Calculations on tetragonal EuVO$_4$ (I4$_1$/amd, no. 141) with DFT-r2SCAN yield an a-axis length of 7.250 angstrom. In the lab, it shows a = 7.19, c = 6.33 Å (ZrSiO4 type).
With revPBE+D3, we obtain for PbAlO(BO3) (Pnma) an a-axis length of 6.843 angstrom, a lattice parameter b of 5.774 angstrom and a c lattice constant of 8.200 angstrom. Experiment gives PbAlO(BO3) (Pnma) a = 6.921, b = 5.713, c = 8.021 Å (diffraction, on the paper's own axes).
With rVV10, we obtain for Pd$_2$ZrIn (Fm-3m, no. 225) an a-axis length of 6.672 angstrom. Experimentally, Pd2ZrIn (Fm-3m) has a = 6.553 Å (polycrystal, powder X-ray diffraction).
With rVV10, we obtain for Na$_3$VB$_6$O$_{13}$ (P2$_1$2$_1$2$_1$, no. 19) an a-axis length of 7.680 angstrom, a lattice parameter b of 10.269 angstrom and a c lattice constant of 12.474 angstrom. In the lab, it shows a = 7.736, b = 10.188, c = 12.57 Å (273 K, diffraction, on the paper's own axes).
With HSEsol, we obtain for SrBi$_2$O$_6$ (P-31m, no. 162) an a-axis length of 5.503 angstrom and a c lattice constant of 5.320 angstrom. In experiments on it, a = 5.541, c = 5.34 Å (diffraction).
With DFT-HSE06, we obtain for α-BaZn2As2 (Pnma) an a-axis length of 10.056 angstrom, a lattice parameter b of 4.248 angstrom and a c lattice constant of 10.904 angstrom. In experiments on BaZn2As2 (Pnma), a = 10.01, b = 4.246, c = 10.91 Å (diffraction, on the paper's own axes).
Calculations on MgS (F-43m) with r2SCAN-L yield an a-axis length of 5.625 angstrom. In the lab, it shows a = 5.62 Å (zincblende).
With optB88-vdW, we obtain for orthorhombic LaGaO$_3$ an a-axis length of 5.554 angstrom, a lattice parameter b of 7.851 angstrom and a c lattice constant of 5.553 angstrom. In the lab, LaGaO3 (Pnma) shows a = 3.875 Å (perovskite, on the paper's own axes).
Calculations on MgBr$_2$ (P-3m1, no. 164) with PBE+D3 yield an a-axis length of 3.820 angstrom and a c lattice constant of 6.279 angstrom. Measurements on it find a = 3.82 Å (CdI2 type).
Calculations on BaIn$_2$O$_4$ (P2$_1$/c, no. 14) with rVV10 yield an a-axis length of 10.551 angstrom, a lattice parameter b of 5.936 angstrom, a c lattice constant of 14.667 angstrom and a unit cell parameter beta of 109.76 deg.
With revTPSS, we obtain for pyrite-type NiS$_2$ an a-axis length of 5.614 angstrom. In the lab, NiS2 (Pa-3) shows a = 5.687 Å.
Calculations on EuIn$_2$As$_2$ (P6$_3$/mmc, no. 194) with r2SCAN+D4 yield an a-axis length of 4.222 angstrom and a c lattice constant of 17.812 angstrom. When it is measured, a = 4.207, c = 17.849 Å (hexagonal, single crystal, 150 K, single-crystal X-ray diffraction).
Calculations on scheelite-type SrMoO4 (I41/a) with r2SCAN+rVV10 yield an a-axis length of 5.385 angstrom and a c lattice constant of 11.894 angstrom. When it is measured, a = 5.371, c = 11.964 Å (tetragonal).
With RPBE, we obtain for LuCoC$_2$ (Amm2, no. 38) an a-axis length of 3.493 angstrom, a lattice parameter b of 4.501 angstrom and a c lattice constant of 5.983 angstrom. Experiment gives LuCoC2 (Amm2) a = 3.423, b = 4.489, c = 5.992 Å (orthorhombic CeNiC2-type, 298 K, Amm2 setting, single crystal XRD, on the paper's own axes).
With DFT-PBEsol, we obtain for B2 ScAg (Pm-3m, no. 221) an a-axis length of 3.383 angstrom. When it is measured, a = 3.412 Å (CsCl type, 298 K).
Calculations on YbB$_6$ (Pm-3m, no. 221) with vdW-DF2 yield an a-axis length of 4.149 angstrom. When it is measured, a = 4.14 Å (cubic).
With PBE+D3, we obtain for SmPd2Al3 (P6/mmm, no. 191) an a-axis length of 5.373 angstrom and a c lattice constant of 4.192 angstrom. When it is measured, a = 5.397, c = 4.199 Å (single crystal, 20 K, single-crystal neutron diffraction).
With DFT-PBEsol, we obtain for cotunnite-type SrH$_2$ (Pnma, no. 62) an a-axis length of 6.242 angstrom, a lattice parameter b of 3.809 angstrom and a c lattice constant of 7.195 angstrom. In experiments on SrH2 (Pnma), a = 6.382, b = 3.874, c = 7.322 Å (powder X-ray diffraction, on the paper's own axes).
With BEEF-vdW, we obtain for Li(H2SeO3)(HSeO3) (Pc) an a-axis length of 5.614 angstrom, a lattice parameter b of 8.535 angstrom, a c lattice constant of 7.412 angstrom and a unit cell parameter beta of 123.49 deg.
Calculations on hcp Ho (P63/mmc) with DFT-PBEsol yield an a-axis length of 3.530 angstrom and a c lattice constant of 5.490 angstrom. Measurements on it find a = 3.58, c = 5.62 Å (293 K).
With HSEsol, we obtain for K2CuGa3Se6 (C2/c) an a-axis length of 10.962 angstrom, a lattice parameter b of 10.996 angstrom, a c lattice constant of 20.661 angstrom and a unit cell parameter beta of 97.66 deg.
With MS2, we obtain for YAl2 (Fd-3m) an a-axis length of 7.841 angstrom. Experimentally, it has a = 7.861 Å (Cu2Mg type).
Calculations on Cu$_{12}$Sb$_4$S$_{13}$ tetrahedrite with BLYP yield an a-axis length of 10.679 angstrom. In experiments on it, a = 10.327 Å (tetrahedrite, 298 K, X-ray diffraction).
With revPBE+D3, we obtain for Heusler Ni$_2$TiAl an a-axis length of 5.788 angstrom. In the lab, it shows a = 5.87 Å.
With HSE06+D3, we obtain for CaO an a-axis length of 4.738 angstrom. Experiment gives it a = 4.817 Å (powder X-ray diffraction).
With r2SCANh, we obtain for Sr(OH)$_2$ (Pnma, no. 62) an a-axis length of 9.825 angstrom, a lattice parameter b of 3.910 angstrom and a c lattice constant of 6.035 angstrom.
With r2SCAN+D3, we obtain for IrSn$_2$ (Fm-3m, no. 225) an a-axis length of 6.339 angstrom. Experiment gives it a = 6.34 Å (fluorite, 298 K).
With PBE+D3, we obtain for Eu$_3$S$_4$ (I-43d, no. 220) an a-axis length of 8.448 angstrom. In experiments on Eu3S4 (I-43d), a = 8.533 Å (Th3P4 type).
Calculations on europium iron garnet (Eu$_3$Fe$_5$O$_{12}$) with revPBE+D3 yield an a-axis length of 12.489 angstrom. Experiment gives it a = 12.498 Å (garnet).
Calculations on Cs$_2$ZnGe$_3$Se$_8$ (P2$_1$2$_1$2$_1$, no. 19) with r2SCAN-L yield an a-axis length of 7.632 angstrom, a lattice parameter b of 12.966 angstrom and a c lattice constant of 17.854 angstrom. Measurements on Cs2ZnGe3Se8 (P212121) find a = 7.576, b = 12.619, c = 17.654 Å (293 K, diffraction, on the paper's own axes).
Calculations on Pt with optB86b-vdW yield an a-axis length of 3.947 angstrom. Measurements on it find a = 3.923 Å (face-centered cubic).
With rev-vdW-DF2, we obtain for C15 MgCu$_2$ an a-axis length of 7.011 angstrom. Experiment gives it a = 7.04 Å (Cu2Mg type (C15)).